We ran r²SCAN on InNaCs$_2$I$_4$ [P2/m, #10] (+3% biaxial strain in the (001) plane) and found that its first-shell In bond distance (max.) is 3.557 Å and its perpendicular strain ε$_⊥$ along the (001) normal is -3.620 %.
We ran r²SCAN on Cd$_2$STe [I$\bar{4}$2d, #122] (remark: without LO-TO splitting) and found that its highest phonon wavenumber at q = 0 (without LO–TO splitting) is 266 1/cm.
When kesterite ZnCu$_2$GeS$_4$ [I$\bar{4}$, #82] (+2% biaxial strain in the (100) plane) is calculated with HSE06, the theoretical energy gap is 1.93 eV. When unstrained ZnCu2GeS4 (I-4) is measured, the band gap is 2.11 eV (10 K, optical transmission).
We ran OFR2 on AlCu$_2$Co [Pmmm, #47] and found that its theoretical energy gap is 0.00 eV.
We ran HSE03 on PdTa$_5$ [Cmmm, #65] and found that its theoretical energy gap is 0.00 eV.
When AlCuY$_2$ [Fm$\bar{3}$m, #225] is calculated with HSE06 (remark: doubtful: it includes the strain energy of another functional's geometry), the formation energy from the elements is -0.38 eV/atom.
We ran HSE06 on RbFr$_2$H$_3$ [I4/mmm, #139] and found that its theoretical energy gap is 3.06 eV.
When LaW2Al4 [I4/mmm] is calculated with GGA-PBEsol, the atomic volume is 17.7 A^3/atom.
When Zn$_3$LaSi [I4mm, #107] is calculated with WC, the density of states within about 0.2 eV of the Fermi energy is 0.275 states/eV per atom.
When Au2PdSn [R3m] (on the lattice of Au2CuSn) is calculated with GGA-PBEsol, the density of states within about 0.2 eV of the Fermi energy is 0.392 states/eV per atom, the Fermi velocity averaged over the Fermi surface is 8.444 10⁵ m/s, the direction-averaged Drude plasma frequency is 6.971 eV, the intraband plasma energy for polarisation parallel to the basal plane is 6.856 eV, the free-carrier plasma energy in the c direction is 7.194 eV and the mean ρ$_0$ × λ over crystal directions is 9.712 10⁻¹⁶ Ω m².
We ran r²SCAN on AlIn$_2$Sb$_3$ [P3m1, #156] and found that its lowest optical-branch frequency at the BZ center (negative for an imaginary mode) is 25.29 1/cm.
We ran r2SCAN+D3(BJ)-ATM on La2YLuO6 [P21/c] and found that its average high-frequency dielectric constant is 4.303 and its static refractive index n(0) averaged over directions is 2.074.
When CuAgYSi$_2$ [I$\bar{4}$m2, #119] is calculated with LDA, the density of states within about 0.2 eV of the Fermi energy is 0.207 states/eV per atom.
When α-WO$_3$ [P4/ncc, #130] (+1% biaxial strain in the (001) plane) is calculated with HISS (remark: doubtful), the highest Γ-point phonon frequency of the simulation cell is 1141 1/cm, the strain-induced change in total energy is 2.004 meV/atom and the average in-plane stress (σ$_{xx}$ + σ$_{yy}$)/2 (tensile > 0) is 3.106 GPa.
When Al$_2$GaN$_2$P [P3m1, #156] (-2.25% uniaxial strain along [11-20]) is calculated with GGA-PBEsol (remark: doubtful), the direction-averaged Drude plasma frequency is 2.535 eV and the mean ρ$_0$ × λ over crystal directions is 40.85 10⁻¹⁶ Ω m².
When BiNa$_2$KBr$_6$ [R3, #146] is calculated with r²SCAN, the formation energy from the elements is -1.56 eV/atom.